lithium magnesium nitride (F$\bar{4}$3m, no. 216) | HSE06 hybrid DFT | calculated lowest direct bandgap: 3.59 eV; vs expt.: LiMgN (alloy, Fm-3m): band gap = 3.3 eV
sodium tin trifluoride (R3c, no. 161) | DFT (PBEsol) | calculated lowest direct bandgap: 3.83 eV